First-principles data

cubic barium titanate | r2SCAN+rVV10 | volume 13 Å³/atom; vs experiment: volume = 13.14 Å³/atom (298 K, diffraction)
Li3Pd [I4/mmm] | DFT (PBE) | density of states within about 0.2 eV of the Fermi level 0.289 states/eV per atom
AuAg2Cu2In7 [P2], -1% biaxial strain in the (001) plane | r2SCAN meta-GGA | volume 20 Å³/atom
InGa6As7 (indium gallium arsenide) [R3m], -0.8% (11-20) biaxial strain | DFT (PBEsol) | energy relative to the unstrained cell 1.442 meV/atom | mean in-plane stress, positive in tension -1.161 GPa
GeSnO2 [P4mm], at a pressure of 2 GPa | DFT-LDA | computed smallest direct gap 1.568 eV
TaAs [P-6m2], -3% biaxial strain in the (0001) plane | DFT (PBE) | lattice constant a 3.314 Å | lattice constant c 3.574 Å | density 12.50 g/cm³ | mean distance to the nearest neighbour 2.618 Å | shortest distance from Ta to its first shell of neighbours 2.618 Å | longest distance from Ta to its first shell of neighbours 2.618 Å
In2Ga2P3As [R3m], +2% uniaxial strain along [0001] | DFT-LDA | energy relative to the unstrained cell 3.676 meV/atom | uniaxial stress, positive in tension 2.563 GPa
cubic perovskite strontium zirconate | DFT (PBEsol) | volume 14 Å³/atom; vs experiment: SrZrO3 (Pnma): volume = 13.79 Å³/atom (diffraction)
CrFeBr4 (chromium iron bromide), two-dimensional (2D) nanosheet | DFT (PBEsol) (remark: not the ground state) | density of states at the Fermi level 1.339 states/eV per atom | spin polarisation near the Fermi level -29.67 % | largest spin moment on one atom 3.294 μB
AlIn2P2As [Cm], uniaxial [010] strain of +2% | r2SCAN meta-GGA | computed band gap 1.5 eV
VS2 (vanadium disulfide), two-dimensional (2D) nanosheet | r2SCAN meta-GGA | ionization energy 6.3 eV
SMoO6 [P4/mbm] | DFT (PBEsol) | volume 11 Å³/atom; vs experiment: SMoO6 (C2/c): volume = 14.02 Å³/atom (diffraction)